Calculated properties

compound & symmetry & case & method & remark & result & expt. \\
\hline
MnP-type NiSi & Pnma & - & AM05 & - & density of states within about 0.2 eV of the Fermi level 0.239 states/eV per atom & - \\
VNi4Si10 & R-3m & - & revPBE & - & formation energy -0.23 eV per atom & - \\
VW₃Ge₄Si₄ & Imm2 & at 7.5 GPa & DFT (PBE) & - & volume 13.9 Å³ per atom & - \\
Ge11Si & P3m1 & - & DFT (PBE) & - & lattice constant a 4.038 Å; lattice constant c 19.98 Å; density 4.865 g/cm³; mean distance to the nearest neighbour 2.473 Å & - \\
Cd₃SSeTe & Imm2 & - & PET-OMAD-S (machine-learned potential) & - & volume 28.8 Å³ per atom & - \\
Pt₂Ni₆GeSi₃ & Pm & - & SevenNet-l3i5 (machine-learned potential) & doubtful: it relaxed to a cell whose proportions differ from the given one's by over 8%; without LO-TO splitting & highest zone-center phonon frequency 408 cm⁻¹ & - \\
Li2BiNbO6 & P4/m & - & SevenNet-l3i5 (machine-learned potential) & - & shear modulus (Hill average) 62.94 GPa; Young's modulus (Hill average) 159.8 GPa; elastic constant C11 174.7 GPa; elastic constant C12 105.0 GPa; elastic constant C13 36.68 GPa; elastic constant C33 344.5 GPa & - \\
Bi₈Te₉ & R3̄m & - & HSE06+D3(BJ) & - & calculated band gap 0.00 eV & - \\
AlTaO₄ & C2/c & +2.25% biaxial strain in the (001) plane & HSE06@PBE & - & calculated smallest direct gap 5.438 eV & - \\
Cu₃AgBr₄ & P4̄3m & - & GFN1-xTB (tight binding) & - & volume 26.1 Å³ per atom & - \\
PtCoNi2Si4 & Pm & on the lattice of PtPdNi2Si4 & DFT (PBE) & - & density of states within about 0.2 eV of the Fermi level 0.312 states/eV per atom & - \\
Pd₂Au₂In₃Sn & Amm2 & -1.2% uniaxial strain along [001] & DFT-LDA & - & longest distance from In to its first shell of neighbours 2.986 Å; mean transverse strain 0.492 % & - \\
In₄AlP₄Sb & Cm & - & DFT (PBE) & - & formation energy -0.24 eV per atom & - \\
MgZnSe₂ & R3m & - & DFT (PBE) & - & volume 26.0 Å³ per atom & - \\
CdZnSSe & Pmc21 & +2.4% uniaxial strain along [010] & PBE0@PBE & - & calculated smallest direct gap 2.669 eV & Cd0.5Zn0.5S0.5Se0.5 (wurtzite, P63mc): band gap 2.43 eV (film, 300 K, optical transmission) \\
YNbN₂S & P6̄m2 & - & DFT (PBEsol) & - & lattice constant a 3.641 Å; lattice constant c 12.65 Å; density 5.530 g/cm³; mean distance to the nearest neighbour 2.185 Å; shortest distance from S to its first shell of neighbours 2.773 Å; longest distance from S to its first shell of neighbours 2.889 Å & - \\
TaMoC₂ & P4/mmm & - & optB86b-vdW & - & volume 10.7 Å³ per atom & - \\
V₂WCN₂ & Pm & - & DFT (r2SCAN) & - & density of states within about 0.2 eV of the Fermi level 0.275 states/eV per atom & - \\
Ba2OsGaO6 & Fm-3m & - & LAK & not the ground state; doubtful: a missing or small moment may come from starting with too little spin, or none & volume 13.2 Å³ per atom & - \\
Ti₂IrCu & P4/mmm & - & DFT (PBEsol) & - & density 10.25 g/cm³; mean distance to the nearest neighbour 2.637 Å; lattice constant a 2.981 Å; lattice constant c 6.406 Å; mean distance from the Ir site to its 8 nearest neighbours 2.669 Å & - \\
LuYOsMg & F4̄3m & +0.8% uniaxial strain along [110] & DFT (PBEsol) & - & volume 20.7 Å³ per atom & - \\
Fe₂Co₂Ni₃ & I4mm & - & DFT (PBE) & - & lattice constant a 2.496 Å; lattice constant c 24.95 Å; density 8.668 g/cm³; mean distance to the nearest neighbour 2.489 Å & - \\
BeCl₂ & Ibam & on the lattice of BeBr2 & PBE+D3 & - & calculated smallest direct gap 6.483 eV & - \\
AgLiClBr & P3m1 & +2% biaxial strain in the (10-10) plane & DFT (PBE) & - & lowest optical phonon at the zone centre (negative if imaginary) 40.06 cm⁻¹ & - \\